Simulation summary

formula, symmetry, system, method, result, experiment
2H-Te₂W, -, "two-dimensional structure, number of layers: 3", r2SCAN+rVV10, CBM depth below vacuum 3.7 eV, -
S₄SnZr, #12, "two-dimensional structure, number of layers: 2", LDA, density of electronic states g(E) within roughly 0.2 eV on either side of the Fermi level 0.127 states/eV per atom, -
4H-Ge, -, "substitutional Al atom (site 2 of 2), 1 in every 32 substituted", PBE, energy of substitution 0.3 eV, -
(100)-oriented BiSn surface, #119, thickness t = 15.5 Å, PBEsol, density of electronic states g(E) within roughly 0.2 eV on either side of the Fermi level 0.510 states/eV per atom, -
(010)-oriented NbO₅Ta surface, #8, thickness t = 3.9 Å, r2SCAN, VBM depth below vacuum 7.1 eV, -
C₄Ge₂Si₅Sn, #156, -, PBE+D3(BJ), density of electronic states g(E) within roughly 0.4 eV on either side of the Fermi level 0.166 states/eV per atom, -
zinc-blende MgSe, F-43m, -, PBE, highest zone-center phonon frequency of the computed cell 308.9 cm-1, -
(10-10)-oriented ordered CdS₀.₅Se₀.₅ surface, #186, thickness t = 3.7 Å, HSE06@PBE, theoretical band-gap energy 2.5 eV, -
AsFeNa, #129, -, WC, largest atomic spin magnetic moment 2.106 μB, ordered moment = 0.17 μB (for Fe)
Al₅As₃GaP₃, #157, -, GFN1-xTB (tight binding), bulk modulus B 68 GPa, -
ClInS₄Sb₂, #12, "two-dimensional structure, number of layers: 2", r2SCAN+D3(BJ), CBM depth below vacuum 4.3 eV, -
wurtzite AlAs, P63mc, "(10-10) surface, 10.5 Å film", PBE+D3(BJ), CBM depth below vacuum 3.6 eV, "AlAs (zincblende, F-43m): electron affinity = 3.5 eV (298 K)"